Calculated properties

Cd₃BiNAs₂ in P-6m2, #187, 3 GPa by LDA → cell volume per atom 24.2 Å³/atom
PbSiC₂ in P6₃mc, #186 by PET-MAD-S 1.6 (machine-learned potential) → elastic constant C44 74.74 GPa
CaMgGe in F-43m, #216 by SevenNet-l3i5 (machine-learned potential) → speed of sound (longitudinal, polycrystalline) 5.382 km s⁻¹, v_t (polycrystal) 3.050 km s⁻¹, θ_D from the mean sound velocity 340.0 K
cubic spinel ZnIn₂S₄ by PET-OMat-S (machine-learned potential) → cell volume per atom 22.1 Å³/atom; vs experiment: volume 21.21 Å³/atom (diffraction)
Pd₃Cu₃Sn₂ in R3m, #160 by PBE → cell volume per atom 15.6 Å³/atom
InN, under +0.75% shear between [11-20] and [0001] by HSEsol → computed bandgap 0.66 eV; vs experiment: unstrained InN (P63mc): band gap 0.7 eV (photoluminescence)
ZnSiO3 in Ibam by HSE06 → computed bandgap 5.37 eV
LaYAl₂O₆ in P4/mmm, #123 by optB88-vdW → electron band mass 0.54 m0
VTaSe₄ in P-6m2, #187, biaxially strained by -1% in the (0001) plane by r²SCAN → total magnetic moment per atom 0.16 μB per atom
trigonal Te in P3121, -1.5% biaxial strain in the (10-10) plane by PET-OMAD-S (machine-learned potential) → min. optical phonon freq. at Γ (imag. as negative) 55.69 cm⁻¹
BN in P-6m2, #187, +4.5% (0001) biaxial strain, out-of-plane dimension fixed by GFN1-xTB (tight binding) (remark: without LO-TO splitting) → highest phonon wavenumber at q = 0 (without LO–TO splitting) 1008 cm⁻¹; vs experiment: unstrained BN (hexagonal, P63/mmc): highest zone-centre phonon 1370 cm⁻¹ (Lorentz oscillator parameters from literature infrared data)
CoNbSe₄ in P-6m2, #187, biaxially strained by -0.5% in the (0001) plane by rev-vdW-DF2 → density of electronic states g(E) within roughly 0.2 eV on either side of the Fermi level 0.746 states/eV per atom, ΔE vs. the undeformed cell 0.544 meV/atom, mean in-plane stress (negative in compression) -0.908 GPa
InGa3Al2N6 in P-4m2, +3% biaxial strain in the (001) plane by PBE → cell volume per atom 12.3 Å³/atom
Al6InN7 in R-3m by PET-OMat-S (machine-learned potential) → isotropic shear modulus μ (Hill approximation) 165.2 GPa, isotropic Young's modulus in the Voigt–Reuss–Hill (VRH) scheme 404.9 GPa, elastic constant C11 518.2 GPa, elastic constant C12 158.1 GPa, elastic constant C13 78.01 GPa, elastic constant C33 546.7 GPa
HfZrO4 in I-4m2 by r²SCAN (remark: doubtful: two programs disagree under PBEsol) → optical birefringence (extraordinary minus ordinary) -0.027
K₃TaO₈ in I-42m, #121, +1.5% (001) biaxial strain, out-of-plane dimension fixed by r²SCAN+D3(BJ)-ATM → electron band mass 1.47 m0